First-principles data

Calculations on gamma-silver tungstate (Fd-3m) with r²SCANh yield a computed E_g^dir of 3.03 eV. In the lab, Ag2WO4 (Fd-3m) shows a band gap of 3.21 eV (powder, diffuse reflectance).
Calculations on Pb2NbO2(SeO3)2Cl (P21) with r²SCANh yield a computed E_g^dir of 3.64 eV.
With r²SCAN0, we obtain for K2PdSe10 (Pbam) (geometry optimized at the r²SCAN+rVV10 level) a computed E_g^dir of 2.42 eV.
With r²SCAN0, we obtain for α-lithium iridate a computed E_g^dir of 2.75 eV. Measurements on it find a band gap of 0.34 eV (optical conductivity onset).
With evGW0, we obtain for Tl2CdSnSe4 (I-42m) (on the r2SCAN+rVV10 structure) a computed E_g^dir of 1.63 eV. In the lab, it shows a band gap of 1.39 eV (optical).
Calculations on NaClO3 (sodium chlorate) (P213) with BEEF-vdW yield a computed E_g^dir of 5.74 eV.
With PBE0, we obtain for Cd4As2Br3 (Pa-3) (geometry optimized at the r²SCAN+rVV10 level) a computed E_g^dir of 2.52 eV.
With DD-r²SCANH, we obtain for half-Heusler HoNiSb (structure relaxed at the r²SCAN level) (remark: 4f levels left out) a computed E_g^dir of 1.52 eV.
Calculations on beta-GaS (P63/mmc) (on the r2SCAN+rVV10 structure) with DD-RSH-CAM with spin-orbit coupling yield a computed E_g^dir of 3.26 eV. Experimentally, it has a smallest direct gap of 2.92 eV (modulated reflectance at room temperature).
Calculations on CsCuS6 (P-1) with GGA-PBEsol yield a computed E_g^dir of 1.06 eV. When it is measured, the band gap is 2.2 eV.
With G0W0@HSE06, we obtain for cesium silver antimony chloride double perovskite (Fm-3m) (geometry optimized at the r²SCAN+rVV10 level) a computed E_g^dir of 4.15 eV.
With HSE, we obtain for LiZnP (F-43m) a computed E_g^dir of 2.51 eV.
Calculations on K2Au2SnS4 (P-1) (on the r2SCAN+rVV10 structure) with HSE06 with spin-orbit coupling yield a computed E_g^dir of 2.83 eV.
Calculations on gamma-indium monoselenide with r²SCAN0 yield a computed E_g^dir of 2.11 eV. In experiments on InSe (R3m), the smallest direct gap is 1.35 eV (rhombohedral).
With B3LYP, we obtain for Er3Al5O12 (erbium aluminum garnet) (Ia-3d) (remark: 4f levels left out) a computed E_g^dir of 6.78 eV.
With BLYP, we obtain for NaSmP2S6 (P21/c) (remark: 4f levels left out) a computed E_g^dir of 2.54 eV.
Calculations on orthorhombic lead bromide (geometry optimized at the r²SCAN+rVV10 level) with r²SCANh yield a computed E_g^dir of 4.27 eV. In experiments on it, the optical gap is 3.97 eV (8 K, polarized reflectance).
With HISS, we obtain for Pb5S2I6 (C2/m) (geometry optimized at the r²SCAN+rVV10 level) a computed E_g^dir of 2.68 eV. Measurements on it find an optical gap of 2.0 eV (single crystal, 298 K, approximate value, reflectance).
Calculations on Ba2ZnWO6 (barium zinc tungstate) (Fm-3m) (structure relaxed at the r²SCAN level) with PBEsol-1/2 yield a computed E_g^dir of 4.74 eV.
With HSEsol, we obtain for Sr3Ga3TaSi2O14 (STGS) (P321) a computed E_g^dir of 5.95 eV.
With PBE0, we obtain for zinc-blende indium arsenide (geometry optimized at the r²SCAN+rVV10 level) a computed E_g^dir of 0.95 eV. Experimentally, it has a band gap of 0.35 eV (cubic, 293 K).
With G0W0@HSE06, we obtain for KInS2 (C2/c) (geometry optimized at the r²SCAN+rVV10 level) a computed E_g^dir of 4.11 eV.
With G0W0@HSE06, we obtain for CsSc(SeO3)2 (Pnma) (structure relaxed at the r²SCAN level) a computed E_g^dir of 7.59 eV. Experimentally, it has an optical gap of 5.2 eV (298 K, UV-vis diffuse reflectance).
Calculations on rutile nickel fluoride (P42/mnm) with BLYP yield a computed E_g^dir of 1.43 eV. As measured, it has a band gap of 9.0 eV.